Computed values

DFT-HSE06 predicts that Ga2NAs (space group P3m1) has a V/N of 16.7 Å3/atom. DFT-HSE06 predicts that InZnNO (space group Pmc2$_1$) has a V/N of 13.7 Å3/atom. TPSSh gives NbRb$_3$Se$_4$ (space group I-43m) a V/N of 37.6 Å3/atom. Experimentally, unstrained InSb (F-43m) has a volume of 34.12 Å³/atom (diffraction). LAK gives zinc blende InSb (space group F-43m) ([110] axis strained uniaxially by -2%) a V/N of 37.2 Å3/atom. DFT-PBEsol gives In3NP2 (space group C222) a V/N of 21.7 Å3/atom. DFT-PBEsol gives CuBa$_2$S$_3$ (space group Immm) a V/N of 25.7 Å3/atom. DFT-HSE06 predicts that Ga2MoWO8F2 (space group P-4m2) (+1.6% uniaxial strain along [100]) has a V/N of 13.3 Å3/atom. DFT (LDA) gives VHf$_2$C$_2$ (space group R-3m) a V/N of 12.7 Å3/atom. DFT-PBEsol predicts that α-AlNaO$_2$ (space group R-3m) has a V/N of 9.4 Å3/atom. PET-OMAD-S (machine-learned potential) predicts that GaBNP (space group P3m1) has a V/N of 11.8 Å3/atom. When unstrained AgAlO2 (P63/mmc) is measured, the volume is 11.09 Å³/atom (diffraction). PET-MAD-S 1.6 (machine-learned potential) predicts that delafossite AgAlO2 (space group R-3m) (+1.5% biaxial strain in the (10-10) plane) has a V/N of 11.3 Å3/atom. optB86b-vdW predicts that CoAu$_7$ (space group Fm-3m) (remark: not the ground state) has a V/N of 16.9 Å3/atom. DFT-PBEsol predicts that CdCu$_2$SiS$_2$Se$_2$ (space group Fmm2) (at a pressure of 0.5 GPa) has a V/N of 20.1 Å3/atom. r2SCAN+rVV10 predicts that ZrPt2S2Se4 (space group P3m1) has a V/N of 21.7 Å3/atom. DFT-PBEsol predicts that Mg$_4$SSe$_3$ (space group R3m) has a V/N of 25.2 Å3/atom. r2SCAN+D3(BJ) gives Pd$_2$SiGeS$_8$ (space group P-1) a V/N of 18.8 Å3/atom. DFT-PBEsol predicts that RhVSb (space group F-43m) (at a pressure of 5 GPa) has a V/N of 17.5 Å3/atom. optB88-vdW gives Cd$_3$MgSeTe$_3$ (space group Pm) a V/N of 34.2 Å3/atom. DFT-PBEsol predicts that kesterite-type ZnCu$_2$GeS$_4$ has a V/N of 18.2 Å3/atom. DFT-HSE06 predicts that Al$_2$Ti$_5$ (space group C2/m) (at a pressure of 3 GPa) has a V/N of 16.1 Å3/atom. DFT-PBEsol gives ZnSr$_2$Ba (space group P4mm) a V/N of 41.3 Å3/atom. DFT-PBEsol predicts that HgMgTe$_2$ (space group P3m1) (at a pressure of 4 GPa) has a V/N of 31.3 Å3/atom. DFT-r2SCAN gives Ti2Au2NiCuZn2 (space group P-4m2) a V/N of 14.5 Å3/atom. DFT (LDA) predicts that La$_4$As (space group Pm-3m) has a V/N of 37.0 Å3/atom. DFT-r2SCAN gives KRbH2F4 (space group I422) a V/N of 14.4 Å3/atom. optB86b-vdW predicts that AlGaNbTi (space group Pmmm) (biaxial ε$_∥$ = +2%, (100) plane) has a V/N of 16.2 Å3/atom. In experiments on unstrained CuLaO2 (R-3m), the volume is 18.10 Å³/atom (diffraction). AM05 gives CuLaO$_2$ (space group P6$_3$/mmc) (biaxial ε$_∥$ = -0.5%, (0001) plane) a V/N of 17.9 Å3/atom. AM05 gives CdZn$_5$Te$_6$ (space group P31m) a V/N of 29.9 Å3/atom. In experiments on SnNi2Zr (Fm-3m), the volume is 15.38 Å³/atom (diffraction). DFT (LDA) gives SnNi$_2$Zr (space group P6$_3$/mmc) a V/N of 15.2 Å3/atom. PET-OMat-S (machine-learned potential) gives GdZn2Al2 (space group I4/mmm) a V/N of 18.8 Å3/atom. DFT-PBEsol gives Ni$_2$TiLa (space group Amm2) a V/N of 17.5 Å3/atom. DFT-HSE06 gives ZnCd$_2$MgO$_4$ (space group Imma) a V/N of 11.3 Å3/atom.